First-principles data

Within DFT-PBE, Ta<sub>3</sub>Mo<sub>3</sub>C<sub>4</sub>Si<sub>2</sub> (P-3m1) is found to have a mass per unit volume of 10.34 g/cm3, a ⟨d<sub>NN</sub>⟩ of 2.246 Å, a cell parameter a of 3.131 Å, a c-axis lattice parameter of 17.68 Å and an average Ta-site bond length (first coordination sphere) of 2.202 Å.
Within DFT-PBE, GaSbO<sub>4</sub> (P3<sub>1</sub>21) is found to have a mass per unit volume of 4.330 g/cm3, a ⟨d<sub>NN</sub>⟩ of 1.866 Å, a cell parameter a of 5.280 Å, a c-axis lattice parameter of 12.17 Å and an avg. NN distance at the Sb site (4 neighbors) of 1.902 Å. As measured, GaSbO4 (rutile, P42/mnm) has a density of 6.54 g/cm³.
Zr<sub>6</sub>CuZn (Pm-3) was studied in DFT-PBEsol, where its mass per unit volume equals 7.180 g/cm3, its ⟨d<sub>NN</sub>⟩ equals 2.761 Å, its cell parameter a equals 5.388 Å and its avg. NN distance at the Cu site (12 neighbors) equals 3.008 Å.
Within DFT-PBEsol, W<sub>2</sub>O<sub>3</sub>Te<sub>3</sub> (Cmm2) is found to have a mass per unit volume of 5.631 g/cm3, a ⟨d<sub>NN</sub>⟩ of 2.112 Å, a cell parameter a of 6.996 Å, a cell length b of 10.36 Å, a c-axis lattice parameter of 6.498 Å and an average Te-site bond length (first coordination sphere) of 2.677 Å.
Within DFT-PBE, stannite Cu<sub>2</sub>CdSnS<sub>4</sub> (I-42m) is found to have a mass per unit volume of 4.621 g/cm3, a ⟨d<sub>NN</sub>⟩ of 2.378 Å, a cell parameter a of 5.634 Å, a c-axis lattice parameter of 11.02 Å and an avg. NN distance at the Cd site (4 neighbors) of 2.571 Å. When it is measured, the density is 4.75 g/cm³ (tetragonal) and a = 5.593, c = 10.844 Å (powder XRD).
B20 RuSi (under biaxial strain of +0.75% in the (001) plane) was studied in DFT-PBEsol, where its mass per unit volume equals 8.261 g/cm3, its ⟨d<sub>NN</sub>⟩ equals 2.382 Å, its minimum first-shell distance around Ru equals 2.382 Å, its longest Ru bond length in the first coordination shell equals 2.884 Å and its (001) out-of-plane strain equals -0.800 %. Experiment gives unstrained RuSi (cubic, T^4, P213) a density of 8.3 g/cm³.
In<sub>2</sub>AlSb<sub>3</sub> (I-4m2) was studied in DFT-PBE, where its mass per unit volume equals 5.022 g/cm3, its ⟨d<sub>NN</sub>⟩ equals 2.792 Å, its cell parameter a equals 4.595 Å, its c-axis lattice parameter equals 19.48 Å and its avg. NN distance at the Sb site (4 neighbors) equals 2.814 Å.
MnIn4 (Im-3m) was studied in DFT-PBE, where its mass per unit volume equals 7.066 g/cm3, its ⟨d<sub>NN</sub>⟩ equals 2.697 Å, its cell parameter a equals 6.229 Å and its avg. NN distance at the In site (2 neighbors) equals 2.697 Å.
FeNi<sub>3</sub> (Pmmm) was studied in DFT-PBEsol, where its mass per unit volume equals 9.102 g/cm3, its ⟨d<sub>NN</sub>⟩ equals 2.447 Å, its cell parameter a equals 2.453 Å, its cell length b equals 3.496 Å, its c-axis lattice parameter equals 4.934 Å and its avg. NN distance at the Ni site (12 neighbors) equals 2.463 Å.
In<sub>3</sub>BP<sub>4</sub> (P-43m) was studied in DFT-PBEsol, where its mass per unit volume equals 4.698 g/cm3, its ⟨d<sub>NN</sub>⟩ equals 2.229 Å, its cell parameter a equals 5.533 Å and its avg. NN distance at the B site (4 neighbors) equals 2.047 Å.
Within DFT-PBE, WTiV<sub>2</sub>Se<sub>8</sub> (C2/m) is found to have a mass per unit volume of 6.557 g/cm3, a ⟨d<sub>NN</sub>⟩ of 2.512 Å, a cell parameter a of 12.73 Å, a cell length b of 6.897 Å, a c-axis lattice parameter of 5.569 Å and an interaxial angle β in the conventional cell of 90.43 degrees.
Within DFT-PBEsol, CdB<sub>2</sub>TiO<sub>6</sub> (R-3) is found to have a mass per unit volume of 4.584 g/cm3, a ⟨d<sub>NN</sub>⟩ of 1.533 Å, a cell parameter a of 4.800 Å, a c-axis lattice parameter of 15.14 Å and an avg. NN distance at the Cd site (6 neighbors) of 2.322 Å.
Within PBE+D3(BJ), rock-salt CdS (Fm-3m) is found to have a mass per unit volume of 6.002 g/cm3, a ⟨d<sub>NN</sub>⟩ of 2.714 Å, a cell parameter a of 5.428 Å and a shortest Cd–X distance (X any atom) of 2.714 Å. Experiment gives CdS (Fm-3m) a = 5.464 Å (powder). Experiment gives CdS (P63mc) a density of 4.87 g/cm³.
CdMn<sub>2</sub>O<sub>4</sub> (Fddd) was studied in DFT-PBE, where its mass per unit volume equals 5.499 g/cm3, its ⟨d<sub>NN</sub>⟩ equals 1.966 Å, its cell parameter a equals 8.217 Å, its cell length b equals 8.350 Å, its c-axis lattice parameter equals 10.08 Å and its avg. NN distance at the Cd site (4 neighbors) equals 2.189 Å. Measurements on CdMn2O4 (I41/amd) find a density of 5520 kg/m³.
Within DFT-r2SCAN, InBiSe2 (R-3m) is found to have a mass per unit volume of 6.962 g/cm3, a ⟨d<sub>NN</sub>⟩ of 3.026 Å, a cell parameter a of 4.280 Å, a c-axis lattice parameter of 21.73 Å and an avg. NN distance at the In site (6 neighbors) of 3.144 Å.
LaRu<sub>3</sub>Si<sub>2</sub> (P6/mmm) was studied in DFT-PBEsol, where its mass per unit volume equals 8.442 g/cm3, its ⟨d<sub>NN</sub>⟩ equals 2.556 Å, its cell parameter a equals 5.614 Å, its c-axis lattice parameter equals 3.591 Å and its avg. NN distance at the Ru site (8 neighbors) equals 2.613 Å. Experimentally, it has a = 5.676, c = 3.558 Å (powder XRD at room temperature).
Within DFT-PBE, NbP (I4<sub>1</sub>md) is found to have a mass per unit volume of 6.423 g/cm3, a ⟨d<sub>NN</sub>⟩ of 2.543 Å, a cell parameter a of 3.348 Å, a c-axis lattice parameter of 11.43 Å and an avg. NN distance at the Nb site (6 neighbors) of 2.547 Å. In experiments on NbP (I41md), the density is 6.5 g/cm³ (tetragonal, 298 K) and a = 3.34, c = 11.408 Å (β).
Within PBE+D3(BJ), ZrCSi<sub>2</sub>Te<sub>8</sub> (P3m1) is found to have a mass per unit volume of 3.029 g/cm3, a ⟨d<sub>NN</sub>⟩ of 2.408 Å, a cell parameter a of 7.436 Å, a c-axis lattice parameter of 13.51 Å and an avg. NN distance at the Zr site (4 neighbors) of 2.736 Å.
NbAs (P-6m2) was studied in DFT-PBE, where its mass per unit volume equals 7.844 g/cm3, its ⟨d<sub>NN</sub>⟩ equals 2.639 Å, its cell parameter a equals 3.428 Å, its c-axis lattice parameter equals 3.490 Å and its avg. NN distance at the As site (6 neighbors) equals 2.639 Å. Experiment gives NbAs (tetragonal, I41md) a density of 7.93 g/cm³.
zinc-blende MgTe was studied in DFT-r2SCAN, where its mass per unit volume equals 3.740 g/cm3, its ⟨d<sub>NN</sub>⟩ equals 2.798 Å, its cell parameter a equals 6.462 Å and its avg. NN distance at the Mg site (4 neighbors) equals 2.798 Å. Measurements on it find a = 6.42 Å (zincblende). Measurements on MgTe (wurtzite, P63mc) find a density of 3.85 g/cm³.
cubic ScN (under biaxial strain of -3% in the (001) plane) was studied in DFT-PBE, where its mass per unit volume equals 4.458 g/cm3, its ⟨d<sub>NN</sub>⟩ equals 2.188 Å, its minimum first-shell distance around N equals 2.188 Å, its longest N bond length in the first coordination shell equals 2.295 Å and its (001) out-of-plane strain equals 1.748 %. Experimentally, unstrained ScN (cubic, Fm-3m) has a density of 4.21 g/cm³ (theoretical density).
Within DFT-PBEsol, K2NiF4-type Rb2MgF4 (I4/mmm) is found to have a mass per unit volume of 3.992 g/cm3, a ⟨d<sub>NN</sub>⟩ of 2.246 Å, a cell parameter a of 4.054 Å, a c-axis lattice parameter of 13.73 Å and an avg. NN distance at the Mg site (6 neighbors) of 2.019 Å. Experiment gives it a = 4.055, c = 13.79 Å (K2NiF4 type).
Within DFT-PBEsol, LaFe2P2 (I4/mmm) is found to have a mass per unit volume of 6.791 g/cm3, a ⟨d<sub>NN</sub>⟩ of 2.367 Å, a cell parameter a of 3.785 Å, a c-axis lattice parameter of 10.67 Å and an avg. NN distance at the Fe site (4 neighbors) of 2.181 Å. Experiment gives it a = 3.838, c = 11.006 Å (295 K).
WZrSe<sub>3</sub>Te (P3m1) was studied in rev-vdW-DF2, where its mass per unit volume equals 7.404 g/cm3, its ⟨d<sub>NN</sub>⟩ equals 2.660 Å, its cell parameter a equals 3.550 Å, its c-axis lattice parameter equals 13.14 Å and its avg. NN distance at the Zr site (6 neighbors) equals 2.682 Å.
Pt<sub>3</sub>Pb<sub>2</sub>TeS (R3m) was studied in DFT-PBE, where its mass per unit volume equals 11.54 g/cm3 and its ⟨d<sub>NN</sub>⟩ equals 2.563 Å.
B<sub>6</sub>N<sub>5</sub>As (P-62m) was studied in rev-vdW-DF2, where its mass per unit volume equals 2.822 g/cm3, its ⟨d<sub>NN</sub>⟩ equals 1.512 Å, its cell parameter a equals 4.622 Å, its c-axis lattice parameter equals 6.673 Å and its avg. NN distance at the As site (3 neighbors) equals 1.821 Å.
Within DFT (LDA), wurtzite InN is found to have a mass per unit volume of 7.118 g/cm3, a ⟨d<sub>NN</sub>⟩ of 2.135 Å, a cell parameter a of 3.501 Å, a c-axis lattice parameter of 5.662 Å and an avg. NN distance at the N site (4 neighbors) of 2.137 Å. In experiments on InN (P63mc), the density is 6.88 g/cm³ (hexagonal, 298 K) and a = 3.548 Å (hexagonal, unstrained).
NaO<sub>3</sub>F (P2<sub>1</sub>3) was studied in DFT-PBEsol, where its mass per unit volume equals 2.498 g/cm3, its ⟨d<sub>NN</sub>⟩ equals 1.780 Å, its cell parameter a equals 6.208 Å and its avg. NN distance at the F site (3 neighbors) equals 2.263 Å.
Within DFT-PBE, Al<sub>3</sub>InP<sub>4</sub> (Amm2) (ordered Imm2 structure) is found to have a mass per unit volume of 2.999 g/cm3, a ⟨d<sub>NN</sub>⟩ of 2.402 Å, a cell parameter a of 3.968 Å, a cell length b of 7.943 Å and a c-axis lattice parameter of 11.23 Å.
Within DFT-r2SCAN, Ga<sub>7</sub>As<sub>3</sub>Sb<sub>4</sub> (Cm) is found to have a mass per unit volume of 5.450 g/cm3, a ⟨d<sub>NN</sub>⟩ of 2.521 Å, a cell parameter a of 18.23 Å, a cell length b of 4.204 Å, a c-axis lattice parameter of 10.28 Å and an interaxial angle β in the conventional cell of 111.8 degrees.
Within DFT-PBE, Li<sub>2</sub>TaOF<sub>5</sub> (P3<sub>1</sub>) is found to have a mass per unit volume of 4.988 g/cm3, a ⟨d<sub>NN</sub>⟩ of 1.927 Å, a cell parameter a of 5.042 Å, a c-axis lattice parameter of 13.87 Å and an avg. NN distance at the Ta site (6 neighbors) of 1.962 Å.
ScB<sub>3</sub>N<sub>4</sub> (P3m1) was studied in DFT-PBEsol, where its mass per unit volume equals 3.660 g/cm3, its ⟨d<sub>NN</sub>⟩ equals 1.619 Å, its cell parameter a equals 2.717 Å, its c-axis lattice parameter equals 9.469 Å and its avg. NN distance at the B site (4 neighbors) equals 1.627 Å.